Computed values

We ran GGA-PBEsol on ZrBaO3 [I4/mcm] ([110], [001] shear strain component = +4.5%) (remark: without LO-TO splitting) and found that its top optical phonon is 784 cm⁻¹. When unstrained ZrBaO3 (cubic perovskite, Pm-3m) is measured, the highest zone-centre phonon is 516 cm⁻¹ (single crystal, infrared reflectivity with Kramers-Kronig analysis).

When IrRuY [Imma] is calculated with PET-OMAD-S (machine-learned potential) (remark: without LO-TO splitting), the top optical phonon is 243 cm⁻¹.

When Al3In3Sb2As4 [P3m1] (-1% biaxial strain parallel to (11-20)) is calculated with MACE-MPA-0 (machine-learned potential) (remark: without LO-TO splitting), the top optical phonon is 344 cm⁻¹.

When Sn2Ge3C [P3m1] ((10-10) biaxial strain, ε∥ = +2.4%, ε⊥ = 0) is calculated with r2SCAN meta-GGA (remark: without LO-TO splitting), the top optical phonon is 565 cm⁻¹.

We ran PET-OMat-S (machine-learned potential) on BiAcRb2S4 [P2/m] (pressurized to 4 GPa) (remark: without LO-TO splitting) and found that its top optical phonon is 268 cm⁻¹.

We ran r²SCAN+D3(BJ)-ATM on Sc2SrS4 [I422] (cell parameters taken from SrAl2S4) (remark: without LO-TO splitting) and found that its top optical phonon is 475 cm⁻¹.

When Co2RhAl3 [Cmmm] is calculated with PET-OMat-S (machine-learned potential) (remark: without LO-TO splitting), the top optical phonon is 373 cm⁻¹.

We ran HISS on CdEu4Ba [P4/mmm] (remark: doubtful: it relaxed to a cell whose proportions differ from the given one's by over 8%; without LO-TO splitting) and found that its top optical phonon is 87 cm⁻¹.